We ran r2SCAN meta-GGA on WMnP in Pnma and found that its volume is 14.2 Å³ per atom.
When Mn2VAl in Fm-3m is calculated with r2SCAN meta-GGA, the net magnetic moment is 1.04 μB per atom. In the lab, Mn2VAl (Fm-3m) shows a saturation moment per atom of 0.475 μB (4.2 K, magnetisation).
When SrLa2Cu2O6 in I4/mmm (double counting: following, kelvin: 300) is calculated with PBEsol+DMFT at 300 K, paramagnetic, the paramagnet's largest lasting local moment along one axis by DMFT is 0.8 μB and the largest instantaneous local moment along one axis by DMFT is 0.92 μB.
We ran HSE06 hybrid DFT on Zn2NCl in Pna21 and found that its computed least direct gap is 3.54 eV. Experimentally, Zn2NCl (Pna21) has a band gap of 3.21 eV.